Simulation summary

## antiperovskite Ni₃PdN
r2SCAN results
volume: 10.7 Å³ per atom

## Na₂SnSe₃ (Cc)
r²SCAN, of the electrons alone, at long wavelengths results
birefringence: 0.159
refractive index: 2.125

## ZrSe₂ (zirconium diselenide) (Fd3̄m), nonmagnetic calculation
r2SCAN results
formation energy: -1.57 eV per atom

## PbPdF₄ (I4/mcm)
r2SCAN results
shear modulus: 18 GPa
Young's modulus: 50 GPa

## KTa₂O₅ (I4₁/amd)
r2SCAN results
width of the clear window above the lowest plasmon: 2.12 eV
width of the hyperbolic range of photon energy: 0.68 eV
chroma C*: 28
lightness L*: 49
redness a*: -15
yellowness b*: 23

## Ni3TeO6 (R3)
r2SCAN results
volume: 10.3 Å³ per atom
observed: volume = 10.34 Å³/atom (diffraction)

## La₂Ir₂I (R3̄m)
r²SCAN+rVV10 results
volume: 28.4 Å³ per atom

## NdCuOTe (P4/nmm), temperature: 600, doping: 20
r2SCAN results
ratio of the best axis's power factor to that of a mix of grains, with holes: 1.47

## Li₈BaCd (R3m)
r²SCAN+rVV10 results
formation energy: -0.03 eV per atom

## Hg₆(PF₆)Te₄F₃ (I4/m)
r2SCAN results
formation energy: -1.50 eV per atom

## CsBiF₄ (P2₁)
HSE06+D3 results
calculated band gap: 6.11 eV

## Pd₃InBiSe₂ (R3̄m)
r2SCAN results
volume: 20.6 Å³ per atom

## Li₅Sb₄ (I4/mmm)
r²SCAN+rVV10 results
net magnetic moment: 0.00 μB per atom

## Cu2MgSiTe4 (P-42m)
HSE06 results
calculated band gap: 0.38 eV

## LiZrPtTl (F4̄3m)
HSE06 results
calculated least direct gap: 2.11 eV

## Cs₂LuF₅ (Imm2)
HSE06 results
calculated band gap: 8.36 eV

## YInSb₂O₈ (P2/c)
a calculation of effective masses (r²SCAN on HSE06's structure, without spin-orbit coupling) results
hole mass in the lightest direction: 3.82 mₑ
hole mass in the heaviest direction: 23.22 mₑ
holes' distance to the next band at their edge: 0.27 eV
electrons' least distance to the next band, among the states near their edge: 1.77 eV
holes' least distance to the next band, among the states near their edge: 0.03 eV
distance from the electrons' edge to the other spin's: 0.00 eV

## BiSb₂AsO₆ (P2₁)
r²SCAN+rVV10 results
bulk modulus: 34 GPa

## skutterudite ThOs₄P₁₂
r2SCAN results
net magnetic moment: 0.00 μB per atom

## Ta₂Os (I4/mmm)
PBEsol results
phonon-limited resistivity at 300 K along the best direction: 21.21 μΩ cm
ratio of the highest to the lowest resistivity by direction: 1.28
resistivity at 300 K of a square wire 8 nm wide: 35.8 μΩ cm

## Cu₂NiMnO₆ (R3)
r²SCAN+U results
largest atomic moment: 2.54 μB
magnetisation: 0.12 T
lead of parallel spins over the best other order: -24.9 meV per magnetic atom

## K2AuP (Cmcm)
HSE06 results
calculated least direct gap: 1.49 eV

## Li2Mg4Hf9N14 (R-3m)
r²SCAN+rVV10, from the optical spectrum results
plasma energy of the free electrons: 1.21 eV

## Ca₂(HF)₂(AsF₆)(HF₂)₂F (P4₃22)
r2SCAN results
net magnetic moment: 0.00 μB per atom